BiNbO4 (P2/c), on the lattice of InNbO4
functional: evGW0@r2SCAN
theoretical E_g^dir: 3.356 eV
expt.: unstrained BiNbO4 (P-1): band gap = 3.36 eV (powder, diffuse reflectance)

AlBN2 (R3m), at 1.5 GPa
functional: HSE06
theoretical E_g^dir: 5.212 eV

HfSiO4 (F-43m)
functional: r2SCAN
remark: doubtful: two programs disagree under PBEsol
theoretical E_g^dir: 5.370 eV

AsNO (I212121), at the lattice parameters of PNO
functional: HSE06
theoretical E_g^dir: 4.857 eV

In2GaAl2As5 (I-4m2), on the lattice of In2GaAl2P5
functional: r2SCAN
theoretical E_g^dir: 1.504 eV

Li5CuO4 (C2/m), (100)-plane biaxial strain: -1.5%, cell clamped out of plane
functional: sX-LDA
theoretical E_g^dir: 3.433 eV

Pb4SnSe5 (C2/m)
functional: PBE0-1/3+SOC
remark: doubtful: differences from other cells or methods may come from unequal k-meshes, smearings or other settings
theoretical E_g^dir: 0.671 eV

InGa2Al2Sb5 (I-4m2)
functional: revTPSS
theoretical E_g^dir: 0.419 eV

Sc2Se2Te (Immm), (100) biaxial strain, ε = +1%
functional: HSE06
theoretical E_g^dir: 2.127 eV

K2HfF4BrCl (Cm), at 1.5 GPa
functional: r2SCAN
theoretical E_g^dir: 5.715 eV

MgLa2SiO6 (I4/m), +2.4% biaxial strain in the (001) plane, other dimensions held
functional: mBEEF
theoretical E_g^dir: 4.515 eV

TeBr3 (Cm), at 2 GPa
functional: SCAN+rVV10
theoretical E_g^dir: 2.298 eV

Mg2ZnSSe2 (P3m1)
functional: r2SCAN
theoretical E_g^dir: 2.554 eV

FeSbS (P21/c)
functional: optPBE-vdW
theoretical E_g^dir: 0.677 eV

Pb8S3Se4Te (R3m)
functional: HSE06
theoretical E_g^dir: 0.844 eV

hexagonal GaTe (P63/mmc)
functional: PBE0
theoretical E_g^dir: 1.958 eV
expt.: GaTe (P63/mmc): smallest direct gap = 1.45 eV (film, optical transmission)

FrGaO2 (I-42d), -3.6% biaxial strain in the (001) plane
functional: HSE12
theoretical E_g^dir: 5.106 eV

PdTeO3 (P21/m)
functional: GW (G0W0 from r2SCAN)
theoretical E_g^dir: 2.116 eV

B2NP (I-42d), at 1.5 GPa
functional: r2SCAN
theoretical E_g^dir: 2.725 eV

Pb4SeTe3 (Pmmm)
functional: PBEsol
theoretical E_g^dir: 0.219 eV

Fr4Au4Se3S (Imm2), at 4.5 GPa
functional: DD-RSH-CAM+SOC
theoretical E_g^dir: 3.260 eV

SrAlInSnO6 (R3), (11-20) biaxial strain, ε = +2%
functional: RS-DDH
theoretical E_g^dir: 5.660 eV

AlB7N8 (P3m1)
functional: optB88-vdW
theoretical E_g^dir: 4.747 eV

BaMgAsF (P4/nmm)
functional: r2SCAN
theoretical E_g^dir: 1.956 eV